tetragonal AgInSe₂; DFT (LDA); volume 26.7 Å³ per atom [measured: volume 27.27 Å³/atom (diffraction)]
intermetallic AuPd (P6̄m2, no. 187); DFT (r2SCAN); volume 16.2 Å³ per atom
defect zincblende Si₃P₄; hybrid DFT (HSE06); computed Eg^dir 1.139 eV
intermetallic HfZr₄Cu (P4/mmm, no. 123), cell parameters taken from HfZr₄Ag; hybrid DFT (HSE06); lowest zone-centre optic mode frequency (negative when imaginary) 63.15 1/cm
MgZn2SeTe2 (P3m1), +3.6% uniaxial strain along [0001]; SCAN0; computed Eg^dir 2.188 eV
cubic perovskite CsYbCl₃; DFT (r2SCAN); volume 31.7 Å³ per atom
Ba2Ir (P63mc); DFT (r2SCAN); volume 44.1 Å³ per atom
intermetallic Hf₂VMo₂ (R3̄m, no. 166), [112̄0] axis strained uniaxially by +1.2%; PET-OMAD-S (machine-learned potential) (remark: without LO-TO splitting); highest phonon wavenumber at q = 0 (without LO–TO splitting) 223 1/cm